Compound; Space group; Method; Remark; Result; expt.
Li2PdH5; Cmcm; r²SCAN; -; states at the Fermi level 0.040 per eV per atom; -
Nb2GeSiSb2; P-4m2; r²SCAN; -; "mean Bader charge (Nb) 0.94 e; mean Bader charge (Ge) -0.51 e; mean Bader charge (Si) -0.35 e; mean Bader charge (Sb) -0.51 e"; -
KNa₂TaO₄; I4̄2m; r2SCAN + SOC; -; "valence spin splitting 5 meV; conduction spin splitting 0.00 meV"; -
Pd₂AuTe₆; P3̄1m; r2SCAN+rVV10; -; bulk modulus 65 GPa; -
VFeRu; P3̄m1; r²SCAN; -; "field gradient Vzz (V) 0.53 ×10²¹ V/m²; field gradient's asymmetry (V) 0.00; quadrupole coupling size (V) 0.661 MHz; highest NQR line (V) 0.142 MHz; field gradient Vzz (Ru) 2.50 ×10²¹ V/m²; field gradient's asymmetry (Ru) 0.00"; -
Ca₂Au₃Zn₅; P4̄m2; r²SCAN; -; states at Fermi level with spin-orbit coupling 0.38 per eV per atom; -
Pt₂AuIn; Pmmm; r²SCAN; -; "field gradient Vzz (In) -5.46 ×10²¹ V/m²; field gradient's asymmetry (In) 0.42; quadrupole coupling size (In) 102 MHz; highest NQR line (In) 16.7 MHz"; -
Ta₂PdSe₄S₂; C2/m; r2SCAN+rVV10; -; "colour CIELAB (L*) 66; colour CIELAB (a*) -1; colour CIELAB (b*) 1; colour CIELAB (C*) 2"; -
Sr₂PuVO₆; P2₁/c; r2SCAN+U; -; volume 13.6 Å³ per atom; -
La3AuGa3; C2/m; r²SCAN; -; "states at the Fermi level per eV per atom of its element (La 5d) 0.62; states at the Fermi level per eV per atom of its element (La 4f) 0.078; states at the Fermi level per eV per atom of its element (Au 5d) 0.076; states at the Fermi level per eV per atom of its element (Ga 4s) 0.014; states at the Fermi level per eV per atom of its element (Ga 4p) 0.47"; -
Y₅Cu₄Zn; P4/mmm; r²SCAN; -; resistivity times mean free path along worst axis 16.8 ×10⁻¹⁶ Ω m²; -
Ti₆RuAl; C2/m; r²SCAN; metallic, and in good metals electrons carry most of the heat; "bulk over shear modulus 1.99; longitudinal sound speed 6.36 km/s; transverse sound speed 3.49 km/s; mean sound speed 3.89 km/s; Debye temperature 458 K; minimum lattice thermal conductivity 1.2 W/(m K)"; -
Mo₂Rh; I4/mmm; r²SCAN; -; "mean Bader basin volume (Mo) 14.8 Å³; mean Bader basin volume (Rh) 15.4 Å³"; -
Ni8InSn2; Immm; r²SCAN; -; net spin moment (with spin-orbit coupling) 0.46 μB per formula unit; -
BAsO3; P21/c; r2SCAN+rVV10 shifted to the HSE06 gap; -; "onset of direct absorption at 1 per μm 6.16 eV; theoretical onset above band gap 0.59 eV; onset of direct absorption at 10 per μm 6.34 eV; direct absorption at 589 nm 0.00 per μm; efficiency of an ideal solar cell 0.5 μm thick by direct absorption 0.0 %"; -
Cu2ZnO4; I41/a; r2SCAN shifted to the HSE06 gap; -; "theoretical onset above band gap 0.06 eV; onset of direct absorption at 10 per μm 2.31 eV; direct absorption at 589 nm 1.6 per μm; efficiency of an ideal solar cell 0.5 μm thick by direct absorption 20.2 %"; -
Ba3CeTh2N6; C2/m; r²SCAN; -; electron effective mass 0.45 electron masses; -
Y5GaTe5; C2/m; r2SCAN+rVV10; -; "field gradient Vzz (Ga) 1.46 ×10²¹ V/m²; field gradient's asymmetry (Ga) 0.84; quadrupole coupling size (Ga) 6.04 MHz; highest NQR line (Ga) 3.36 MHz"; -
Zr4AgZn3; P4/mmm; r²SCAN; -; "elastic constant (C11) 159 GPa; elastic constant (C12) 70.1 GPa; elastic constant (C13) 109 GPa; elastic constant (C33) 126 GPa; elastic constant (C44) 56.3 GPa; elastic constant (C66) 7.4 GPa"; -
ZnGa₂Cl₆; C2/c; r2SCAN+rVV10; -; "mean Bader charge (Zn) 1.18 e; mean Bader charge (Ga) 1.13 e; mean Bader charge (Cl) -0.57 e"; -
NiCuSb₂; P3̄m1; r²SCAN; -; volume 18.3 Å³ per atom; volume 18.26 Å³/atom (diffraction)
C₁₂H₁₂BrPS; P1̄; r2SCAN+rVV10; -; "mean Bader basin volume (C) 11.4 Å³; mean Bader basin volume (H) 6.6 Å³; mean Bader basin volume (P) 7.0 Å³; mean Bader basin volume (S) 36.5 Å³; mean Bader basin volume (Br) 35.7 Å³"; -
Zr4SiC2S; P-6m2; r²SCAN; -; "electrons per atom (filled shells, S 3p) 4.6; band centre from the Fermi level (filled shells, S 3p) -5.17 eV"; -
CrRh3; Pm-3m; r²SCAN; -; "electrons per atom (filled shells, Cr 3d) 4.9; band centre from the Fermi level (filled shells, Cr 3d) -2.39 eV; electrons per atom (filled shells, Rh 4d) 8.2; band centre from the Fermi level (filled shells, Rh 4d) -3.07 eV"; -